First-principles data

Hf3Ti3C4 (P3m1); MACE-MPA-0 (machine-learned potential); volume: 14.0 Å³ per atom
NbCrAlC (P6_3mc); DFT-PBEsol; volume: 12.6 Å³ per atom
Sc3InN4 (P21/m), -0.75% uniaxial strain along [100]; DFT-PBE; volume: 11.8 Å³ per atom
Sr4V6WO16 (I-43m); PBE+U; volume: 19.6 Å³ per atom
Sb4Se3Te3 (Pmn21); PET-MAD-S 1.6+D3(BJ) (machine-learned potential); volume: 30.6 Å³ per atom
MnCr2VO8 (C2/m); PBE+U; volume: 12.3 Å³ per atom
Zn2InAl3 (Fmm2); DFT-PBEsol; volume: 17.5 Å³ per atom
In3AlN4 (C2/m), uniaxial strain ∥ [010]: +2%; PET-MAD-S 1.6+D3(BJ) (machine-learned potential); volume: 11.5 Å³ per atom
Sn3CGe2 (I-4m2), uniaxial strain ∥ [110]: +1.5%; PET-OMAD-S (machine-learned potential); volume: 23.9 Å³ per atom
NiReS4 (P2/m); DFT-PBE; volume: 15.7 Å³ per atom
SrYGaO4 (I4mm); MACE-MPA-0 (machine-learned potential); volume: 12.9 Å³ per atom
InSbSeTe2 (R3m), uniaxial strain ∥ [1-100]: +1.5%; DFT (LDA); volume: 28.5 Å³ per atom
GeSiO4 (Imm2); DFT (r2SCAN); volume: 18.8 Å³ per atom
ZrCrN2 (P4/mmm); DFT (r2SCAN); volume: 10.9 Å³ per atom
SnHfO3 (Pm-3m); DFT-PBEsol; volume: 13.7 Å³ per atom
NiAs-type CrTe; PET-OMat-S (machine-learned potential); volume: 23.3 Å³ per atom; vs experiment: volume 21.31 Å³/atom (diffraction)
K2MoCl6 (Fm-3m); WC; volume: 26.0 Å³ per atom; vs experiment: volume 26.55 Å³/atom (diffraction)
BaCuTiO4 (I4mm), at 8 GPa; DFT-PBEsol; volume: 11.9 Å³ per atom
Sn4S5Se3 (P3m1); MACE-MPA-0+D3(BJ) (machine-learned potential); volume: 23.5 Å³ per atom
B20 CoSi (P2_13); PET-MAD-S 1.6 (machine-learned potential); volume: 10.5 Å³ per atom
Sn2HfGeSi2N8 (Pm), under biaxial strain of -1.6% in the (001) plane; PET-OMAD-S (machine-learned potential); volume: 13.3 Å³ per atom
InGaAlSb3 (P3m1); DFT (r2SCAN); volume: 30.9 Å³ per atom
γ-Sn3N4; SevenNet-l3i5 (machine-learned potential); volume: 13.7 Å³ per atom
tiemannite (HgSe); SevenNet-0+D3(BJ) (machine-learned potential); volume: 29.6 Å³ per atom; vs experiment: volume 27.98 Å³/atom (diffraction)